Simulation summary

Within DFT-PBEsol, the (11-20) Be1 S2 Zn1 surface in R3m (9.0 Å thick layer) is found to have a calculated Eg (direct) of 3.019 eV.

Within DFT-PBE, the (110) chalcopyrite AgGaS2 surface in I-42d (7.9 Å thick layer) is found to have a calculated Eg (direct) of 1.829 eV. Experiment gives bulk AgGaS2 (I-42d) a band gap of 2.62 eV (298 K).

Within MS2, an atomically thin sheet of In1 Sb1 Se3 in R3m (2L) is found to have a calculated Eg (direct) of 0.837 eV. Experiment gives bulk In1 Sb1 Se3 (Pnma) a band gap of 0.92 eV (optical measurement).

The (110) surface of zinc-blende SiGe in F-43m (3.9 Å film, hydrogen-capped) was studied in HSE06@PBE, where its calculated Eg (direct) equals 2.926 eV.

Within optB88-vdW, the (010) O6 Sb1 Sn2 Tl1 surface in Amm2 (5.8 Å thick layer) is found to have a calculated Eg (direct) of 2.636 eV.

the (11-20) As1 Ga2 P1 surface in P3m1 (9.8 Å thick layer) was studied in HSE06@PBE, where its calculated Eg (direct) equals 2.215 eV. As measured, GaP0.5As0.5 (alloy, F-43m) has a smallest direct gap of 2.04 eV (polycrystal, 1e+17 carriers per cm³, 300 K, electroreflectance).

Within DFT-HSE06, a sheet of BiSbTe3 in R3m (2 layers) is found to have a calculated Eg (direct) of 0.734 eV.

the (100) Hf1 O4 Ti1 surface in Pmn21 (5.8 Å thick layer) was studied in DFT-HSE06, where its calculated Eg (direct) equals 5.793 eV.